DFT results

Formula; Space group; Case; Functional; Remark; Result; lab value
Sr2AgAu; Amm2; -; DFT (PBEsol); -; "logarithmic mean energy of the phonons that couple 8.6 meV; product of λ and the phonons' mean square energy 23 meV²"; -
Au2BrCl; I41md; -; hybrid DFT (HSE06); -; calculated band gap 2.28 eV; -
Y3Mg2Al; P-3m1; -; DFT (PBEsol); -; net moment 0.00 μB per atom; -
niobium tetrabromide; C2/m; -; r2SCAN+D4; -; net moment 0.00 μB per atom; -
BaCaSi; Pnma; gap: own, wavelength: 589, thickness: 500; r2SCAN with independent particles and LAK's gap, at long wavelengths; -; "long-wave refractive index by independent particles 3.74; long-wave birefringence by independent particles 0.127"; -
RbHfSe2; R-3m; -; r2SCAN+rVV10, for the best-conducting or the mean polarisation; -; "photon energy at which transitions between bands give an ε2 of 1 for the best-conducting or the mean polarisation 2.01 eV; energy of the lowest plasmon for the best-conducting or the mean polarisation 1.65 eV"; -
double perovskite Ca2CrSbO6; -; -; r2SCAN+U; -; "density-of-states mass of the electrons 1.08 mₑ; electrons' least distance to the next band, among the states near their edge 0.00 eV; electron mass in the lightest direction 1.07 mₑ; electron mass in the heaviest direction 1.31 mₑ; electrons' distance to the next band at their edge 1.31 eV; density-of-states mass of the holes 2.92 mₑ"; -
TlInI2; R-3m; -; hybrid DFT (HSE06); -; calculated least direct gap 2.04 eV; -
Cs2TiO2F2; Fmm2; -; hybrid DFT (HSE06); -; calculated band gap 4.37 eV; -
Ti2BC; R-3m; -; DFT (r2SCAN); -; energy of formation -0.94 eV per atom; -
ScZrP2; R-3m; -; phonons alone in r2SCAN, at 300 K; -; mean free path of electrons at 300 K in r2SCAN 7.0 nm; -
monoclinic zirconium dioxide; P2_1/c; -; DFT (r2SCAN); -; "density 5.78 g/cm³; energy above competing phases -364 meV/atom; cohesive energy 7.53 eV/atom"; density 5.7 g/cm³ (monoclinic, given as specific gravity), cohesive energy 7.63 eV per atom (monoclinic, atomization enthalpy at 298 K, thermochemical cycle)
NaIF4; I4/mcm; -; DFT (r2SCAN); -; "electronic permittivity 2.48; lowest optical vibration at Γ 25 cm⁻¹; highest vibration at Γ, with the longitudinal shift 535 cm⁻¹; lowest polar vibration 25 cm⁻¹; static birefringence 0.050"; -
HgInSbTe; Pmm2; -; r2SCAN+rVV10; -; net moment 0.00 μB per atom; -
LiScZrAl3; R-3m; -; DFT (r2SCAN); -; energy of formation -0.42 eV per atom; -
IrAl3; Pm-3n; -; PBEsol with the coupling to phonons; -; Sommerfeld coefficient γ 2.21 mJ/(mol K²); -
YSBr; Pnma; -; DFT (r2SCAN); -; static permittivity 11.4; -
TaMoSe3Cl; P3m1; -; r2SCAN+D4; -; net moment 0.00 μB per atom; -
ThTeS; Pnma; -; r2SCAN+rVV10; -; volume 26.3 Å³ per atom; -
niobium oxide phosphate; P-1; without spin polarization; DFT (r2SCAN); -; calculated band gap 2.43 eV; -
Cs2Ag3I7; Pm; -; r2SCAN+rVV10 with independent particles and HSE06's gap, where absorption reaches 1 per μm; 0.30 eV above the gap; photon energy at which absorption reaches 1 per μm 1.75 eV; -
CuIn5Te8; P-42m; -; r2SCAN+rVV10; -; calculated least direct gap 0.67 eV; CuIn5Te8 (alloy, I-42m): band gap 0.94 eV (UV-vis absorption)
BaSbH; P2_1/m; -; DFT (r2SCAN); -; energy of formation -0.70 eV per atom; -
GaNH2; P-3m1; -; hybrid DFT (HSE06); -; calculated least direct gap 4.56 eV; -